Relaxed structures from a DFT study of Ir on Mo's site in MoTe2 (P63/mmc)

They can include metastable forms and reference structures, such as a clean host or a free molecule. Learned potentials proposed many of the starting structures, and made any amorphous part.

A periodic cell (IrMo37Te76, charge -1, atomic moments summing to 1.8 μB), relaxed in r2SCAN+rVV10:
114
Lattice="-12.3977 -9.2029 0 -14.1688 6.1353 0 -7.0844 0 -14.1809" pbc="T T T"
Te -28.243 -2.055 -12.512
Te -21.26 -1.952 -12.499
Te -17.765 -1.943 -12.524
Te -12.504 1.023 -12.508
Te -21.281 4.163 -12.451
Te -17.637 -8.13 -12.379
Te -26.572 -5.095 -12.43
Te -23.047 -5.077 -12.421
Te -16.007 -5.102 -12.385
Te -24.771 -1.999 -12.424
Te -14.23 -2.022 -12.422
Te -10.681 -1.997 -12.43
Te -26.596 1.053 -12.442
Te -23.056 1.092 -12.44
Te -19.522 1.091 -12.415
Te -15.985 1.062 -12.435
Te -8.962 1.096 -12.378
Te -17.709 4.136 -12.447
Te -19.519 -5.186 -12.243
Ir -19.487 -7.395 -10.642
Mo -15.723 -7.226 -10.642
Mo -24.814 -4.05 -10.641
Mo -14.187 -4.066 -10.642
Mo -28.326 -4.045 -10.641
Mo -21.345 -3.889 -10.642
Mo -17.727 -3.836 -10.642
Mo -26.562 -0.997 -10.641
Mo -19.505 -0.987 -10.642
Mo -16.031 -0.986 -10.641
Mo -12.462 -0.957 -10.64
Mo -8.897 -0.994 -10.642
Mo -22.988 -0.949 -10.642
Mo -14.196 2.045 -10.64
Mo -10.867 2.046 -10.64
Mo -24.836 2.085 -10.641
Mo -21.305 2.133 -10.642
Mo -17.728 2.109 -10.641
Mo -19.48 5.121 -10.643
Te -19.517 -5.186 -9.041
Te -17.638 -8.13 -8.906
Te -23.046 -5.077 -8.859
Te -16.006 -5.103 -8.898
Te -24.77 -1.998 -8.858
Te -14.232 -2.023 -8.86
Te -10.679 -1.999 -8.851
Te -19.522 1.091 -8.868
Te -8.959 1.095 -8.905
Te -14.173 4.107 -8.852
Te -12.429 -5.08 -8.841
Te -28.243 -2.055 -8.77
Te -21.26 -1.951 -8.785
Te -7.111 -1.972 -8.834
Te -17.765 -1.944 -8.76
Te -12.503 1.022 -8.771
Te -23.054 1.091 -8.844
Te -15.984 1.062 -8.847
Te -17.711 4.137 -8.837
Te -19.481 -7.158 -5.354
Te -21.25 -4.088 -5.354
Te -17.712 -4.091 -5.354
Te -8.86 -1.022 -5.352
Te -5.311 -1.02 -5.35
Te -10.629 2.046 -5.355
Te -15.938 -7.155 -5.349
Te -12.394 -7.157 -5.343
Te -24.797 -4.087 -5.348
Te -14.17 -4.089 -5.349
Te -10.628 -4.09 -5.345
Te -23.027 -1.02 -5.342
Te -19.484 -1.016 -5.343
Te -15.937 -1.019 -5.344
Te -12.4 -1.027 -5.345
Te -21.258 2.045 -5.345
Te -17.713 2.047 -5.346
Te -14.174 2.052 -5.344
Te -15.938 5.112 -5.343
Mo -23.025 -5.111 -3.556
Mo -19.48 -5.112 -3.555
Mo -15.941 -5.109 -3.551
Mo -21.253 -2.043 -3.55
Mo -17.711 -2.045 -3.554
Mo -7.085 -2.043 -3.554
Mo -12.4 1.026 -3.556
Mo -8.857 1.025 -3.558
Mo -5.315 1.024 -3.553
Mo -14.168 -8.178 -3.549
Mo -12.399 -5.111 -3.549
Mo -8.858 -5.111 -3.545
Mo -24.794 -2.045 -3.545
Mo -14.17 -2.047 -3.546
Mo -10.627 -2.045 -3.548
Mo -19.484 1.029 -3.547
Mo -15.943 1.027 -3.547
Mo -17.711 4.093 -3.549
Mo -14.167 4.095 -3.545
Te -15.943 -7.154 -1.754
Te -21.252 -4.093 -1.759
Te -17.712 -4.09 -1.754
Te -19.479 -1.02 -1.756
Te -15.944 -1.022 -1.753
Te -12.399 -1.017 -1.757
Te -8.853 -1.018 -1.757
Te -5.316 -1.022 -1.756
Te -17.713 2.05 -1.75
Te -14.168 2.047 -1.752
Te -10.628 2.046 -1.76
Te -7.088 2.047 -1.76
Te -12.397 -7.157 -1.75
Te -24.79 -4.09 -1.748
Te -14.168 -4.094 -1.748
Te -10.631 -4.091 -1.747
Te -7.087 -4.086 -1.75
Te -23.023 -1.024 -1.747
Te -15.941 5.118 -1.749

A periodic cell (IrMo37Te76, charge +1), relaxed in r2SCAN+rVV10 with forces of up to 0.17 eV/Å left:
114
Lattice="-12.3977 -9.2029 0 -14.1688 6.1353 0 -7.0844 0 -14.1809" pbc="T T T"
Te -19.491 -4.991 -12.471
Te -28.379 -2.056 -12.45
Te -10.644 -2.072 -12.47
Te -12.361 1.015 -12.456
Te -21.256 4.006 -12.469
Te -17.697 4.067 -12.475
Te -26.572 -5.118 -12.404
Te -23.026 -5.106 -12.436
Te -15.96 -5.116 -12.445
Te -24.827 -2.043 -12.443
Te -21.275 -2.008 -12.44
Te -17.699 -2.015 -12.44
Te -14.152 -2.042 -12.409
Te -26.599 1.007 -12.434
Te -23.056 1.018 -12.422
Te -19.459 1.02 -12.418
Te -15.908 1.023 -12.444
Te -17.831 -8.211 -12.287
Te -8.752 0.983 -12.292
Mo -15.928 -7.135 -10.635
Ir -19.498 -6.843 -10.635
Mo -28.392 -4.084 -10.636
Mo -24.784 -4.073 -10.637
Mo -21.25 -4.056 -10.637
Mo -17.722 -4.063 -10.635
Mo -14.197 -4.111 -10.635
Mo -8.851 -1.226 -10.634
Mo -26.611 -1.043 -10.636
Mo -23.062 -1.036 -10.637
Mo -19.482 -1.036 -10.635
Mo -15.937 -1.009 -10.635
Mo -12.342 -1.006 -10.636
Mo -21.258 2.02 -10.636
Mo -14.128 2.004 -10.637
Mo -24.852 2.053 -10.635
Mo -17.654 2.057 -10.635
Mo -10.649 2.062 -10.637
Mo -19.493 4.915 -10.637
Te -17.831 -8.213 -8.986
Te -8.752 0.986 -8.98
Te -14.151 -2.041 -8.862
Te -23.055 1.015 -8.851
Te -19.458 1.019 -8.852
Te -14.173 4.086 -8.87
Te -23.026 -5.104 -8.839
Te -15.96 -5.115 -8.824
Te -12.429 -5.129 -8.837
Te -19.493 -4.992 -8.8
Te -28.378 -2.058 -8.821
Te -10.644 -2.073 -8.8
Te -24.826 -2.044 -8.832
Te -21.276 -2.01 -8.833
Te -17.699 -2.014 -8.83
Te -15.906 1.024 -8.828
Te -12.361 1.017 -8.819
Te -21.253 4.005 -8.802
Te -17.698 4.067 -8.797
Te -19.479 -7.158 -5.336
Te -15.945 -7.161 -5.342
Te -12.398 -7.159 -5.347
Te -24.796 -4.095 -5.341
Te -21.252 -4.089 -5.336
Te -17.71 -4.09 -5.335
Te -14.17 -4.088 -5.34
Te -10.623 -4.093 -5.341
Te -23.024 -1.024 -5.343
Te -19.481 -1.023 -5.339
Te -15.938 -1.023 -5.341
Te -12.397 -1.024 -5.339
Te -8.851 -1.018 -5.339
Te -5.312 -1.019 -5.339
Te -21.253 2.037 -5.342
Te -17.709 2.043 -5.34
Te -14.165 2.046 -5.341
Te -10.616 2.042 -5.341
Te -15.936 5.109 -5.341
Mo -14.168 -8.18 -3.551
Mo -24.797 -2.046 -3.55
Mo -23.023 -5.115 -3.543
Mo -19.48 -5.114 -3.541
Mo -15.938 -5.116 -3.544
Mo -12.397 -5.114 -3.549
Mo -8.855 -5.118 -3.543
Mo -21.254 -2.043 -3.543
Mo -17.709 -2.044 -3.542
Mo -14.169 -2.043 -3.543
Mo -10.624 -2.045 -3.547
Mo -7.083 -2.049 -3.548
Mo -19.481 1.021 -3.545
Mo -15.936 1.021 -3.546
Mo -12.393 1.022 -3.546
Mo -8.849 1.024 -3.539
Mo -5.312 1.025 -3.539
Mo -17.709 4.09 -3.546
Mo -14.167 4.088 -3.542
Te -12.398 -7.159 -1.755
Te -14.166 -4.091 -1.751
Te -10.626 -4.091 -1.753
Te -7.083 -4.093 -1.75
Te -5.314 -1.026 -1.752
Te -17.708 2.043 -1.751
Te -15.938 5.116 -1.751
Te -15.932 -7.161 -1.747
Te -24.795 -4.089 -1.749
Te -21.252 -4.09 -1.749
Te -17.707 -4.092 -1.747
Te -23.032 -1.029 -1.747
Te -19.482 -1.023 -1.748
Te -15.938 -1.021 -1.746
Te -12.394 -1.023 -1.749
Te -8.851 -1.026 -1.749
Te -14.165 2.04 -1.748
Te -10.625 2.043 -1.748
Te -7.079 2.046 -1.741

A periodic cell (IrMo17Te36, charge -2, atomic moments summing to 0.9 μB), relaxed in r2SCAN+rVV10 with forces of up to 0.12 eV/Å left:
54
Lattice="10.6266 0 0 5.3133 9.2029 0 0 0 14.1809" pbc="T T T"
Te 1.988 0.86 1.532
Te 5.487 1.014 1.671
Te 5.322 7.053 1.696
Te 8.945 7.147 1.715
Te 3.496 4.057 1.801
Te 10.654 4.123 1.811
Te 12.414 7.168 1.772
Te 7.19 4.079 1.864
Te 9.151 0.999 1.956
Mo 7.095 8.032 3.444
Mo 3.725 1.928 3.46
Mo 10.647 8.257 3.55
Mo 7.145 1.949 3.594
Mo 5.309 5.097 3.552
Mo 8.984 5.245 3.629
Mo 12.321 5.157 3.605
Mo 14.24 8.017 3.578
Ir 10.164 2.544 3.824
Te 1.567 1.135 4.931
Te 3.518 4.002 5.287
Te 7.132 4.096 5.314
Te 8.887 0.915 5.404
Te 5.342 1.039 5.401
Te 5.385 7.096 5.354
Te 12.407 7.208 5.386
Te 8.84 7.308 5.365
Te 10.63 4.355 5.586
Te 3.538 2.028 8.862
Te 7.091 2.034 8.863
Te 10.639 2.036 8.86
Te 5.314 5.094 8.86
Te 8.848 5.116 8.869
Te 12.415 5.109 8.87
Te 7.082 8.18 8.869
Te 10.625 8.176 8.873
Te 14.177 8.167 8.866
Mo 1.784 1.014 10.677
Mo 5.318 1.024 10.667
Mo 8.871 1.015 10.656
Mo 3.554 4.074 10.663
Mo 7.09 4.082 10.662
Mo 10.633 4.087 10.653
Mo 5.319 7.14 10.662
Mo 8.854 7.158 10.669
Mo 12.406 7.156 10.665
Te 3.549 2.034 12.479
Te 7.104 2.035 12.46
Te 10.63 2.041 12.459
Te 5.32 5.088 12.469
Te 8.859 5.099 12.455
Te 12.401 5.102 12.457
Te 7.081 8.162 12.473
Te 10.632 8.174 12.461
Te 14.174 8.172 12.46

A periodic cell (IrMo17Te36, charge -2, atomic moments summing to 0.9 μB), relaxed in r2SCAN+rVV10 with forces of up to 0.12 eV/Å left:
54
Lattice="10.6266 0 0 5.3133 9.2029 0 0 0 14.1809" pbc="T T T"
Te 5.314 0.948 1.635
Te 1.969 0.954 1.608
Te 8.655 0.999 1.629
Te 8.919 7.066 1.719
Te 12.345 7.094 1.707
Te 3.475 4.109 1.789
Te 7.092 4.138 1.765
Te 5.312 7.188 1.785
Te 10.597 3.791 2.191
Ir 10.634 1.3 3.254
Mo 3.697 2.01 3.501
Mo 6.891 2.076 3.496
Mo 5.299 5.097 3.542
Mo 7.228 8.207 3.476
Mo 14.034 8.214 3.488
Mo 12.402 5.244 3.646
Mo 10.631 8.15 3.551
Mo 8.756 5.214 3.669
Te 1.769 1.119 5.183
Te 8.853 1.173 5.16
Te 5.316 7.243 5.23
Te 3.531 4.073 5.333
Te 5.317 0.981 5.399
Te 7.017 4.093 5.371
Te 12.415 7.249 5.414
Te 8.836 7.256 5.405
Te 10.586 4.338 5.563
Te 10.62 2.05 8.818
Te 3.535 2.054 8.822
Te 7.081 2.055 8.828
Te 5.303 5.136 8.81
Te 8.84 5.122 8.807
Te 12.395 5.121 8.808
Te 7.071 8.197 8.826
Te 10.622 8.187 8.82
Te 14.168 8.199 8.82
Mo 1.767 1.04 10.626
Mo 5.309 1.031 10.616
Mo 8.858 1.037 10.627
Mo 3.544 4.109 10.616
Mo 7.073 4.114 10.618
Mo 10.621 4.104 10.603
Mo 5.308 7.17 10.62
Mo 8.852 7.161 10.613
Mo 12.399 7.166 10.613
Te 3.545 2.062 12.411
Te 7.073 2.061 12.41
Te 10.623 2.062 12.423
Te 5.304 5.126 12.421
Te 8.856 5.114 12.412
Te 12.385 5.114 12.411
Te 7.083 8.183 12.415
Te 10.621 8.179 12.407
Te 14.16 8.186 12.418

A periodic cell (IrMo37Te76, charge +2, atomic moments summing to 0.9 μB), relaxed in r2SCAN+rVV10:
114
Lattice="-12.3977 -9.2029 0 -14.1688 6.1353 0 -7.0844 0 -14.1809" pbc="T T T"
Te -10.603 -2.064 -12.46
Te -21.214 4.041 -12.45
Te -17.654 4.075 -12.463
Te -26.53 -5.105 -12.41
Te -22.989 -5.1 -12.434
Te -15.897 -5.103 -12.437
Te -19.443 -5.024 -12.45
Te -28.319 -2.047 -12.441
Te -24.778 -2.04 -12.429
Te -21.222 -2.019 -12.428
Te -17.655 -2.022 -12.429
Te -14.11 -2.037 -12.42
Te -26.536 1.02 -12.42
Te -22.996 1.014 -12.42
Te -19.43 1.02 -12.421
Te -15.881 1.028 -12.421
Te -12.333 1.022 -12.442
Te -17.743 -8.191 -12.314
Te -8.743 1.01 -12.314
Mo -15.881 -7.131 -10.625
Ir -19.442 -6.92 -10.624
Mo -28.333 -4.084 -10.625
Mo -24.749 -4.075 -10.624
Mo -21.205 -4.072 -10.624
Mo -17.676 -4.077 -10.624
Mo -14.137 -4.085 -10.624
Mo -8.826 -1.159 -10.623
Mo -26.554 -1.032 -10.624
Mo -23.004 -1.029 -10.625
Mo -19.434 -1.022 -10.625
Mo -15.883 -1.021 -10.625
Mo -12.322 -1.013 -10.625
Mo -21.213 2.031 -10.624
Mo -14.097 2.038 -10.626
Mo -24.766 2.053 -10.624
Mo -17.655 2.06 -10.625
Mo -10.603 2.072 -10.624
Mo -19.431 4.978 -10.624
Te -17.742 -8.191 -8.933
Te -8.742 1.012 -8.934
Te -22.988 -5.101 -8.815
Te -15.897 -5.104 -8.811
Te -12.366 -5.117 -8.829
Te -19.442 -5.023 -8.799
Te -10.605 -2.065 -8.788
Te -28.319 -2.048 -8.81
Te -24.776 -2.04 -8.82
Te -21.222 -2.018 -8.822
Te -17.653 -2.022 -8.821
Te -14.111 -2.038 -8.829
Te -22.996 1.012 -8.828
Te -19.429 1.019 -8.828
Te -15.879 1.028 -8.83
Te -12.334 1.022 -8.809
Te -21.213 4.04 -8.796
Te -17.653 4.075 -8.787
Te -14.133 4.097 -8.841
Te -19.48 -7.157 -5.332
Te -15.944 -7.159 -5.339
Te -12.399 -7.158 -5.34
Te -24.796 -4.092 -5.336
Te -21.253 -4.088 -5.334
Te -17.711 -4.088 -5.334
Te -14.169 -4.088 -5.336
Te -10.625 -4.092 -5.335
Te -23.026 -1.023 -5.335
Te -19.483 -1.021 -5.335
Te -15.94 -1.022 -5.337
Te -12.396 -1.023 -5.335
Te -8.853 -1.019 -5.335
Te -5.312 -1.02 -5.334
Te -21.256 2.042 -5.333
Te -17.711 2.045 -5.335
Te -14.167 2.046 -5.337
Te -10.62 2.043 -5.338
Te -15.939 5.11 -5.334
Mo -14.17 -8.178 -3.544
Mo -23.025 -5.114 -3.541
Mo -19.482 -5.113 -3.539
Mo -15.94 -5.115 -3.541
Mo -12.398 -5.113 -3.542
Mo -8.857 -5.117 -3.536
Mo -24.798 -2.045 -3.543
Mo -21.256 -2.043 -3.538
Mo -17.711 -2.044 -3.539
Mo -14.17 -2.043 -3.54
Mo -10.625 -2.045 -3.542
Mo -7.084 -2.046 -3.541
Mo -19.482 1.022 -3.539
Mo -15.939 1.022 -3.541
Mo -12.395 1.023 -3.542
Mo -8.853 1.024 -3.536
Mo -5.313 1.025 -3.536
Mo -17.711 4.09 -3.539
Mo -14.169 4.09 -3.538
Te -15.936 -7.157 -1.742
Te -12.398 -7.158 -1.748
Te -24.795 -4.089 -1.744
Te -21.253 -4.09 -1.746
Te -17.709 -4.091 -1.745
Te -14.167 -4.089 -1.746
Te -10.627 -4.089 -1.745
Te -7.084 -4.091 -1.744
Te -23.031 -1.027 -1.74
Te -19.483 -1.022 -1.743
Te -15.94 -1.022 -1.743
Te -12.396 -1.022 -1.746
Te -8.853 -1.023 -1.744
Te -5.314 -1.023 -1.744
Te -17.709 2.044 -1.745
Te -14.167 2.043 -1.745
Te -10.626 2.044 -1.744
Te -7.082 2.046 -1.739
Te -15.939 5.117 -1.744

A periodic cell (IrMo17Te36, charge +3), relaxed in HSE06:
54
Lattice="10.6266 0 0 5.3133 9.2029 0 0 0 14.1809" pbc="T T T"
Te 8.876 7.171 1.707
Te 1.756 1 1.825
Te 5.315 1.025 1.774
Te 8.883 1.035 1.811
Te 3.551 4.095 1.766
Te 7.081 4.106 1.754
Te 10.604 4.104 1.817
Te 5.323 7.147 1.753
Te 12.398 7.162 1.761
Ir 10.634 2.065 3.538
Mo 5.321 5.115 3.547
Mo 3.546 2.052 3.556
Mo 7.077 2.066 3.556
Mo 12.412 5.127 3.552
Mo 8.804 5.187 3.553
Mo 7.121 8.094 3.552
Mo 10.614 8.171 3.551
Mo 14.176 8.15 3.553
Te 1.744 1.001 5.276
Te 5.316 1.028 5.329
Te 8.894 1.038 5.288
Te 3.552 4.099 5.338
Te 7.081 4.106 5.349
Te 10.604 4.1 5.275
Te 5.322 7.144 5.348
Te 12.398 7.163 5.34
Te 8.874 7.17 5.396
Te 3.539 2.038 8.855
Te 7.085 2.038 8.855
Te 10.628 2.041 8.859
Te 5.311 5.112 8.862
Te 8.858 5.11 8.854
Te 12.395 5.11 8.852
Te 7.085 8.185 8.856
Te 10.626 8.181 8.859
Te 14.168 8.182 8.853
Mo 1.775 1.027 10.629
Mo 5.317 1.027 10.625
Mo 8.858 1.025 10.625
Mo 3.542 4.09 10.621
Mo 7.093 4.091 10.62
Mo 10.631 4.094 10.62
Mo 5.317 7.168 10.623
Mo 8.857 7.161 10.621
Mo 12.402 7.162 10.619
Te 3.541 2.045 12.396
Te 7.084 2.046 12.394
Te 10.625 2.047 12.393
Te 5.313 5.111 12.384
Te 8.857 5.112 12.39
Te 12.394 5.113 12.391
Te 7.084 8.181 12.393
Te 10.627 8.179 12.388
Te 14.165 8.181 12.393

A periodic cell (IrMo17Te36, charge +3), relaxed in HSE06 with forces of up to 0.14 eV/Å left:
54
Lattice="10.6266 0 0 5.3133 9.2029 0 0 0 14.1809" pbc="T T T"
Te 10.628 4.198 1.731
Te 5.312 7.097 1.733
Te 8.878 7.168 1.725
Te 12.378 7.174 1.746
Te 5.318 1.037 1.767
Te 3.539 4.085 1.769
Te 7.106 4.094 1.761
Te 1.67 1.01 1.899
Te 8.953 1.018 1.877
Mo 3.553 2.057 3.544
Mo 7.083 2.067 3.544
Mo 5.319 5.092 3.545
Mo 8.883 5.141 3.545
Mo 12.373 5.128 3.546
Mo 7.088 8.023 3.544
Mo 14.178 8.049 3.544
Mo 10.615 8.198 3.545
Ir 10.615 2.325 3.551
Te 1.674 1.009 5.194
Te 8.947 1.017 5.214
Te 5.318 1.039 5.323
Te 3.54 4.085 5.321
Te 7.104 4.095 5.328
Te 12.378 7.177 5.344
Te 10.626 4.2 5.363
Te 5.312 7.1 5.355
Te 8.877 7.171 5.365
Te 3.537 2.041 8.859
Te 7.085 2.04 8.859
Te 10.624 2.044 8.865
Te 5.311 5.105 8.866
Te 8.851 5.112 8.865
Te 12.398 5.111 8.864
Te 7.081 8.177 8.863
Te 10.626 8.181 8.868
Te 14.168 8.178 8.864
Mo 1.774 1.02 10.628
Mo 5.317 1.029 10.627
Mo 8.862 1.022 10.629
Mo 3.546 4.085 10.629
Mo 7.09 4.082 10.629
Mo 10.63 4.093 10.627
Mo 5.317 7.156 10.629
Mo 8.859 7.159 10.629
Mo 12.405 7.156 10.63
Te 3.54 2.035 12.397
Te 7.087 2.034 12.398
Te 10.628 2.038 12.391
Te 5.314 5.1 12.391
Te 8.854 5.105 12.392
Te 12.399 5.104 12.394
Te 7.084 8.172 12.396
Te 10.629 8.177 12.39
Te 14.172 8.172 12.396

A periodic cell (IrMo17Te36, charge +2, net moment 1 μB), relaxed in HSE06:
54
Lattice="10.6266 0 0 5.3133 9.2029 0 0 0 14.1809" pbc="T T T"
Te 5.313 1.042 1.745
Te 10.625 4.187 1.719
Te 5.316 7.121 1.72
Te 8.877 7.171 1.722
Te 12.378 7.177 1.743
Te 3.545 4.096 1.769
Te 7.1 4.102 1.756
Te 1.684 1.024 1.88
Te 8.941 1.027 1.871
Mo 3.566 2.056 3.539
Mo 7.061 2.068 3.539
Ir 10.62 2.311 3.539
Mo 5.327 5.123 3.54
Mo 8.887 5.137 3.54
Mo 12.362 5.126 3.54
Mo 7.085 8.047 3.54
Mo 14.183 8.058 3.539
Mo 10.617 8.214 3.54
Te 1.684 1.025 5.199
Te 8.942 1.026 5.207
Te 5.314 1.042 5.334
Te 3.546 4.095 5.311
Te 7.101 4.101 5.324
Te 12.379 7.177 5.336
Te 10.626 4.184 5.36
Te 5.316 7.119 5.359
Te 8.877 7.171 5.358
Te 3.538 2.044 8.863
Te 7.086 2.044 8.862
Te 10.626 2.047 8.866
Te 5.313 5.111 8.87
Te 8.855 5.116 8.867
Te 12.398 5.116 8.866
Te 7.084 8.185 8.866
Te 10.627 8.185 8.87
Te 14.17 8.183 8.866
Mo 1.774 1.029 10.636
Mo 5.317 1.034 10.634
Mo 8.859 1.029 10.635
Mo 3.543 4.092 10.635
Mo 7.091 4.09 10.634
Mo 10.631 4.096 10.633
Mo 5.319 7.165 10.635
Mo 8.857 7.166 10.635
Mo 12.404 7.164 10.635
Te 3.54 2.046 12.407
Te 7.086 2.045 12.408
Te 10.626 2.048 12.403
Te 5.313 5.111 12.399
Te 8.856 5.114 12.4
Te 12.397 5.115 12.403
Te 7.084 8.184 12.405
Te 10.627 8.186 12.4
Te 14.169 8.183 12.404

A periodic cell (IrMo17Te36, net moment 1 μB), relaxed in HSE06 with forces of up to 0.14 eV/Å left:
54
Lattice="10.6266 0 0 5.3133 9.2029 0 0 0 14.1809" pbc="T T T"
Te 5.258 1.008 1.681
Te 10.637 4.22 1.7
Te 5.318 7.099 1.742
Te 8.888 7.181 1.71
Te 3.545 4.075 1.786
Te 7.14 4.079 1.822
Te 12.368 7.186 1.753
Te 1.68 0.992 1.904
Te 8.962 1.069 1.944
Mo 3.581 2.015 3.542
Mo 6.907 1.96 3.54
Ir 10.719 2.389 3.541
Mo 5.31 5.102 3.542
Mo 12.364 5.122 3.542
Mo 8.969 5.201 3.541
Mo 7.128 8.002 3.542
Mo 14.153 8.042 3.541
Mo 10.59 8.237 3.542
Te 8.962 1.069 5.138
Te 1.679 0.994 5.18
Te 3.546 4.075 5.298
Te 7.14 4.077 5.26
Te 5.318 7.099 5.342
Te 12.369 7.186 5.331
Te 5.26 1.008 5.402
Te 10.637 4.218 5.382
Te 8.89 7.179 5.374
Te 3.534 2.036 8.86
Te 7.085 2.036 8.858
Te 10.623 2.04 8.862
Te 5.312 5.101 8.86
Te 8.851 5.108 8.864
Te 12.399 5.108 8.862
Te 7.079 8.176 8.861
Te 10.625 8.175 8.866
Te 14.17 8.175 8.86
Mo 1.769 1.02 10.633
Mo 5.315 1.023 10.632
Mo 8.857 1.021 10.633
Mo 3.545 4.084 10.632
Mo 7.086 4.083 10.633
Mo 10.63 4.089 10.632
Mo 5.316 7.151 10.632
Mo 8.854 7.158 10.633
Mo 12.403 7.156 10.632
Te 3.536 2.037 12.405
Te 7.085 2.036 12.407
Te 10.623 2.04 12.403
Te 5.312 5.101 12.405
Te 8.851 5.107 12.401
Te 12.399 5.107 12.402
Te 7.08 8.175 12.405
Te 10.626 8.175 12.399
Te 14.17 8.175 12.405

A periodic cell (IrMo17Te36, charge -1, net moment 2 μB), relaxed in HSE06 with forces of up to 0.16 eV/Å left:
54
Lattice="10.6266 0 0 5.3133 9.2029 0 0 0 14.1809" pbc="T T T"
Te 8.9 7.227 1.612
Te 5.284 1.005 1.694
Te 12.365 7.172 1.74
Te 1.78 0.93 1.848
Te 3.534 4.088 1.799
Te 7.143 4.082 1.843
Te 10.572 4.177 1.812
Te 5.325 7.132 1.767
Te 9.012 1.087 1.964
Mo 6.933 1.948 3.544
Mo 3.588 2.002 3.545
Ir 10.883 2.234 3.545
Mo 5.31 5.124 3.545
Mo 12.374 5.165 3.545
Mo 8.859 5.404 3.545
Mo 7.198 7.984 3.544
Mo 14.117 8.057 3.545
Mo 10.579 8.209 3.545
Te 9.012 1.087 5.125
Te 1.781 0.93 5.242
Te 7.145 4.081 5.245
Te 3.534 4.088 5.29
Te 10.572 4.178 5.277
Te 5.326 7.131 5.323
Te 5.285 1.006 5.394
Te 12.365 7.172 5.35
Te 8.9 7.227 5.476
Te 3.546 2.049 8.861
Te 7.096 2.05 8.862
Te 10.635 2.051 8.862
Te 5.319 5.11 8.861
Te 8.86 5.116 8.864
Te 12.406 5.116 8.86
Te 7.087 8.184 8.866
Te 10.638 8.188 8.869
Te 14.179 8.186 8.861
Mo 1.78 1.032 10.636
Mo 5.326 1.037 10.635
Mo 8.871 1.031 10.635
Mo 3.551 4.096 10.635
Mo 7.096 4.096 10.636
Mo 10.638 4.099 10.634
Mo 5.322 7.16 10.634
Mo 8.866 7.166 10.635
Mo 12.416 7.164 10.634
Te 3.547 2.049 12.41
Te 7.097 2.048 12.409
Te 10.635 2.051 12.408
Te 5.318 5.111 12.409
Te 8.862 5.116 12.407
Te 12.405 5.116 12.409
Te 7.087 8.183 12.404
Te 10.64 8.186 12.401
Te 14.179 8.185 12.408

A periodic cell (IrMo17Te36, charge -2, net moment 1 μB), relaxed in HSE06 with forces of up to 0.14 eV/Å left:
54
Lattice="10.6266 0 0 5.3133 9.2029 0 0 0 14.1809" pbc="T T T"
Te 5.285 1.001 1.623
Te 8.852 7.225 1.622
Te 5.315 7.096 1.723
Te 3.524 4.079 1.77
Te 10.58 4.189 1.765
Te 12.331 7.204 1.82
Te 1.78 0.965 1.91
Te 7.145 4.047 1.892
Te 9.003 1.078 1.964
Mo 6.887 1.852 3.54
Mo 3.7 2.021 3.543
Ir 10.825 2.289 3.542
Mo 5.259 5.121 3.542
Mo 12.37 5.106 3.543
Mo 8.905 5.393 3.541
Mo 7.128 7.952 3.543
Mo 14.223 8.052 3.542
Mo 10.448 8.284 3.542
Te 9.001 1.078 5.118
Te 1.779 0.964 5.177
Te 7.147 4.046 5.19
Te 3.524 4.08 5.314
Te 10.579 4.19 5.318
Te 12.331 7.204 5.267
Te 5.314 7.095 5.361
Te 5.286 1.001 5.459
Te 8.852 7.224 5.463
Te 3.534 2.039 8.855
Te 7.088 2.042 8.86
Te 10.625 2.042 8.857
Te 5.308 5.101 8.855
Te 8.848 5.109 8.854
Te 12.395 5.109 8.857
Te 7.073 8.176 8.861
Te 10.625 8.18 8.863
Te 14.166 8.177 8.851
Mo 1.77 1.025 10.632
Mo 5.311 1.028 10.633
Mo 8.864 1.017 10.632
Mo 3.542 4.084 10.632
Mo 7.086 4.093 10.633
Mo 10.622 4.092 10.632
Mo 5.304 7.151 10.631
Mo 8.854 7.155 10.631
Mo 12.405 7.16 10.63
Te 3.535 2.039 12.41
Te 7.088 2.041 12.405
Te 10.625 2.042 12.408
Te 5.307 5.102 12.41
Te 8.848 5.108 12.409
Te 12.393 5.11 12.406
Te 7.073 8.174 12.401
Te 10.627 8.176 12.4
Te 14.165 8.175 12.411

A periodic cell (IrMo17Te36, charge -3), relaxed in HSE06 with forces of up to 0.12 eV/Å left:
54
Lattice="10.6266 0 0 5.3133 9.2029 0 0 0 14.1809" pbc="T T T"
Te 5.282 1.006 1.611
Te 8.846 7.235 1.617
Te 5.292 7.08 1.71
Te 3.52 4.072 1.757
Te 10.575 4.188 1.777
Te 12.325 7.203 1.837
Te 1.794 0.949 1.918
Te 7.173 4.054 1.921
Te 9.007 1.093 1.972
Mo 6.871 1.828 3.541
Mo 3.714 2.027 3.544
Ir 10.849 2.282 3.541
Mo 5.245 5.119 3.541
Mo 12.385 5.093 3.545
Mo 8.928 5.442 3.546
Mo 7.088 7.912 3.538
Mo 14.242 8.059 3.541
Mo 10.427 8.306 3.541
Te 9.01 1.09 5.107
Te 1.793 0.947 5.165
Te 7.174 4.051 5.16
Te 12.327 7.207 5.248
Te 3.521 4.076 5.329
Te 10.572 4.186 5.312
Te 5.296 7.079 5.373
Te 5.283 1.006 5.472
Te 8.846 7.241 5.467
Te 3.532 2.041 8.85
Te 8.849 5.111 8.846
Te 14.158 8.166 8.838
Te 7.095 2.045 8.868
Te 10.626 2.048 8.858
Te 5.297 5.103 8.851
Te 12.397 5.106 8.851
Te 7.07 8.175 8.866
Te 10.625 8.178 8.866
Mo 1.775 1.031 10.633
Mo 5.308 1.04 10.632
Mo 8.877 0.996 10.63
Mo 3.536 4.079 10.634
Mo 7.086 4.113 10.634
Mo 10.623 4.105 10.633
Mo 5.285 7.148 10.63
Mo 8.85 7.139 10.632
Mo 12.414 7.148 10.632
Te 3.535 2.039 12.418
Te 7.097 2.044 12.394
Te 10.626 2.046 12.404
Te 5.3 5.106 12.415
Te 8.851 5.112 12.418
Te 12.396 5.109 12.414
Te 7.072 8.174 12.398
Te 10.626 8.179 12.396
Te 14.161 8.17 12.424
